Computed values

Q: What does r2SCAN meta-GGA give for delafossite CuGaO2 [R-3m] (+1.5% uniaxial strain along [11-20], other dimensions held)?
A: The electron band mass is 0.48 mₑ.

Q: What does GGA-PBEsol give for PbMoO4 [I4_1/a] (under an applied pressure of 16 GPa)?
A: The C44 is 25.03 GPa.
Experiment gives PbMoO4 (I41/a) at ambient pressure a C44 of 26.4 GPa (experiment of Gabrielyan 1975).

Task: estimate the TM result for Si4CSn3 [Pmm2].
Answer: DOS near EF (about ±0.2 eV) 0.151 states/eV per atom

Q: What does PET-OMat-S (machine-learned potential) give for Ge4S3Te [C2/c] (remark: doubtful: it relaxed to a cell whose proportions differ from the given one's by over 8%)?
A: The lowest ω_opt(Γ) (< 0 if imaginary) is -106.3 1/cm.

Q: What does GGA-PBEsol give for Be3HgZn3Te7 [R3m]?
A: The calculated minimum direct band gap is 0.951 eV.

Q: What does rVV10 give for Sr3As2O4Te2 [R-3m]?
A: The average volume per atom is 20 Å3/atom.

Task: estimate the HSE06 hybrid DFT result for GeSi2 [P-3m1] (-2.4% biaxial strain in the (0001) plane).
Answer: calculated minimum direct band gap 1.574 eV, strain-induced change in total energy 18.30 meV atom⁻¹ and ⟨σ∥⟩ (tension positive) -5.942 GPa

Task: estimate the GGA-PBEsol result for URh2Ga2 [Fmmm].
Answer: formation energy -0.4 eV atom⁻¹

Q: What does r2SCAN+rVV10 give for NiMn2NbO6 [P1] (remark: doubtful)?
A: The electron band mass is 2.73 mₑ.

Task: estimate the vdW-DF-C09 result for TiPdGe [Pnma].
Answer: DOS near EF (about ±0.4 eV) 0.477 states/eV per atom

Task: estimate the SG4 result for Ag3AsO4 [P-43n] (at 4 GPa).
Answer: DOS near EF (about ±0.4 eV) 0.311 states/eV per atom

Q: What does GGA-PBEsol give for Na2MgSnCl6 [R3]?
A: The formation energy is -1.6 eV atom⁻¹.